Calculated properties

1. trigonal Ga₃InN₃As (#156): GFN1-xTB (tight binding) atomic volume 16 Å³ per atom
2. monoclinic Sn₄Cd₄CuAu (#5): DFT (PBE) atomic volume 24 Å³ per atom
3. LiLaSnP2 (Pmmm): DFT (PBEsol) atomic volume 20 Å³ per atom
4. LiNiO2 (C2/m), +1.5% biaxial strain in the (100) plane: DFT (PBEsol) atomic volume 8 Å³ per atom
5. tetragonal WHfO₅ (#107): WC atomic volume 19 Å³ per atom
6. trigonal Sn₂GeSe₃ (#164), +1.5% (10-10) biaxial strain: DFT (PBE) atomic volume 27 Å³ per atom
7. ε-V₂LiO₅: SevenNet-l3i5 (machine-learned potential) atomic volume 12 Å³ per atom [observed: V2LiO5 (Cmcm): volume = 12.53 Å³/atom (diffraction)]
8. rhombohedral ordered Ga₀.₅Al₀.₅P (#160): PET-OMat-S (machine-learned potential) atomic volume 21 Å³ per atom
9. cubic AlAg₂Mg (#225): r2SCAN meta-GGA atomic volume 17 Å³ per atom
10. In2ScAlAs4 (P3m1): PET-OMat-S (machine-learned potential) atomic volume 28 Å³ per atom
11. tetragonal BiLi₄Ag₂Sb (#129), +1% [100] uniaxial strain: DFT (PBEsol) atomic volume 18 Å³ per atom
12. zinc-blende aluminum phosphide (#216), +2.4% (110) biaxial strain: TPSS atomic volume 21 Å³ per atom
13. trigonal Al₂Nb₃Ti₃C₄ (#164), +3% (10-10) biaxial strain: SevenNet-l3i5 (machine-learned potential) atomic volume 14 Å³ per atom
14. CdHgSSe (P3m1), +1.5% uniaxial strain along [11-20]: PET-OMat-S (machine-learned potential) atomic volume 29 Å³ per atom
15. trigonal WSSe (#164), -2% (0001) biaxial strain: PBE+D3(BJ) atomic volume 18 Å³ per atom
16. cubic Ag₇Li (#225), -1.6% [110] uniaxial strain: PET-OMAD-S (machine-learned potential) atomic volume 16 Å³ per atom